{"formula": "HfSiC2", "sg": "P6_3mc", "xc": "GGA-PBE", "calculated band gap E_g [eV]": 1.03}
{"formula": "Co7Ti4Ge6", "sg": "Im-3m", "case": "under 1.5 GPa pressure", "xc": "GGA-PBE", "calculated band gap E_g [eV]": 0.00}
{"formula": "CaGeCl4", "sg": "P4/nmm", "xc": "optB88-vdW", "calculated band gap E_g [eV]": 3.06}
{"formula": "ZrSnSr2O6", "sg": "Amm2", "xc": "GGA-PBEsol", "calculated band gap E_g [eV]": 2.30}
{"formula": "GeSi2N4", "sg": "Pm", "case": "uniaxial [001] strain of -1%", "xc": "HSE06@PBE", "calculated band gap E_g [eV]": 4.88}
{"formula": "CdSnTe2", "sg": "P-6m2", "case": "constrained to the SnZnTe2 lattice", "xc": "rev-vdW-DF2", "calculated band gap E_g [eV]": 0.00}
{"formula": "Sc3GaO6", "sg": "R-3", "case": "under 12 GPa pressure", "xc": "HSE", "calculated band gap E_g [eV]": 6.16}
{"formula": "Ag2NaSbS4", "sg": "I-42m", "case": "under 4 GPa pressure", "xc": "HSE06@PBE", "calculated band gap E_g [eV]": 1.73}
{"formula": "ZrHf2SiO8", "sg": "I-4m2", "case": "biaxial ε_∥ = -1.5%, (001) plane", "xc": "vdW-DF-cx", "calculated band gap E_g [eV]": 4.15}
{"formula": "Sr2MgWO6", "sg": "I4/m", "case": "-3.6% biaxial strain in the (001) plane", "xc": "GGA-PBEsol", "calculated band gap E_g [eV]": 3.11, "experimental value": "unstrained Sr2MgWO6 (I4/m): optical gap 3.6 eV (at room temperature, from the onset of optical absorption)"}
{"formula": "Al3In4P3As4", "sg": "R3m", "case": "biaxial ε_∥ = -1%, (0001) plane", "xc": "PBE+D3", "calculated band gap E_g [eV]": 0.49}
{"formula": "wurtzite LiF", "case": "+2% biaxial strain in (11-20), no Poisson relaxation", "xc": "RPBE", "calculated band gap E_g [eV]": 7.84, "experimental value": "unstrained LiF (Fm-3m): band gap 14.2 eV (single crystal, direct)"}